{"formula": "orthorhombic ZrSnO₄", "sg": "Cmmm", "case": "-3% biaxial strain in the (010) plane", "xc": "MACE-MPA-0 (machine-learned potential)", "cell volume per atom [Å3/atom]": 12.4}
{"formula": "tetragonal Fe₂Co₂PtNi", "sg": "P4mm", "case": "-2.4% biaxial strain in the (001) plane", "xc": "EAM (force field)", "cell volume per atom [Å3/atom]": 11.4}
{"formula": "spinel Hf₃N₄", "observed": "Hf3N4 (I-43d): volume 10.75 Å³/atom (diffraction)", "xc": "DFT-LDA", "remark": "doubtful", "cell volume per atom [Å3/atom]": 12.7}
{"formula": "trigonal ordered Ga₀.₅Al₀.₅P", "sg": "P3m1", "case": "at 8 GPa", "xc": "GGA-PBEsol", "cell volume per atom [Å3/atom]": 18.7}
{"formula": "orthorhombic Li₂In₃Sn₂Pb", "sg": "Pmmm", "case": "-0.75% biaxial strain in the (001) plane", "xc": "GGA-PBE", "cell volume per atom [Å3/atom]": 25.0}
{"formula": "gamma-Ge₃N₄", "sg": "Fd3̄m", "xc": "DFT-LDA", "cell volume per atom [Å3/atom]": 9.8}
{"formula": "rhombohedral ordered AlP₀.₅As₀.₅", "sg": "R3m", "xc": "PET-OMAD-S (machine-learned potential)", "cell volume per atom [Å3/atom]": 21.6}
{"formula": "tetragonal ZrMnAuIn", "sg": "P4mm", "case": "+3% biaxial strain in the (110) plane", "xc": "SevenNet-l3i5 (machine-learned potential)", "remark": "doubtful: it relaxed to a cell whose proportions differ from the given one's by over 8%", "cell volume per atom [Å3/atom]": 18.9}
{"formula": "Ta2Ru3Ni3", "sg": "Pmmm", "xc": "GGA-PBE", "cell volume per atom [Å3/atom]": 13.6}
{"formula": "CoNi3AgCd3", "sg": "P4mm", "xc": "PET-OMat-S (machine-learned potential)", "cell volume per atom [Å3/atom]": 15.3}
{"formula": "tetragonal Li₃Zn", "sg": "I4/mmm", "xc": "PET-MAD-S 1.6 (machine-learned potential)", "cell volume per atom [Å3/atom]": 16.5}
{"formula": "monoclinic InAl₃PAs₃", "sg": "Pm", "case": "-0.8% uniaxial strain along [001]", "xc": "PET-OMat-S (machine-learned potential)", "cell volume per atom [Å3/atom]": 24.1}
{"formula": "monoclinic ordered Ge₀.₅Si₀.₅O₂", "sg": "P2₁/c", "case": "+2% uniaxial strain along [001]", "xc": "GGA-PBEsol", "cell volume per atom [Å3/atom]": 8.8}
{"formula": "orthorhombic Ca₄Fe₆O₁₃", "sg": "Fmm2", "xc": "PBE+U", "cell volume per atom [Å3/atom]": 16.7}
{"formula": "GeSn5N8", "sg": "Pm", "case": "+1% biaxial strain in the (001) plane", "xc": "MACE-MPA-0 (machine-learned potential)", "cell volume per atom [Å3/atom]": 16.5}
{"formula": "tetragonal HfZrSi₂O₈", "sg": "I4̄m2", "xc": "WC", "cell volume per atom [Å3/atom]": 10.8}
{"formula": "orthorhombic SnSi₅", "sg": "Imm2", "xc": "PET-OMAD-S (machine-learned potential)", "cell volume per atom [Å3/atom]": 22.0}
{"formula": "orthorhombic Ta₂O₅", "sg": "Pmmn", "observed": "Ta2O5 (Pmmm): volume 12.73 Å³/atom (diffraction)", "xc": "PET-MAD-S 1.6 (machine-learned potential)", "cell volume per atom [Å3/atom]": 13.8}
{"formula": "Co", "sg": "Fm-3m", "observed": "volume 11.13 Å³/atom (diffraction)", "xc": "GGA-PBEsol", "cell volume per atom [Å3/atom]": 10.4}
{"formula": "alpha-quartz SiO₂", "sg": "P3₂21", "observed": "volume 12.54 Å³/atom (diffraction)", "xc": "PET-MAD-S 1.6 (machine-learned potential)", "cell volume per atom [Å3/atom]": 12.6}
{"formula": "CaTi2SnO6", "sg": "Fm-3m", "xc": "MACE-MPA-0 (machine-learned potential)", "cell volume per atom [Å3/atom]": 12.1}
{"formula": "orthorhombic PdAsSe", "sg": "Immm", "observed": "PdAsSe (P213): volume 18.87 Å³/atom (diffraction)", "xc": "PBE+D3(BJ)", "cell volume per atom [Å3/atom]": 17.9}
{"formula": "monoclinic ZrSiO₄", "sg": "P2/c", "case": "at 8 GPa", "observed": "ZrSiO4 (I41/amd) at ambient pressure: volume 10.99 Å³/atom (diffraction)", "xc": "SevenNet-0+D3(BJ) (machine-learned potential)", "cell volume per atom [Å3/atom]": 10.9}
{"formula": "tetragonal Pb₂HfSnO₆", "sg": "I4mm", "xc": "r²SCAN", "cell volume per atom [Å3/atom]": 13.9}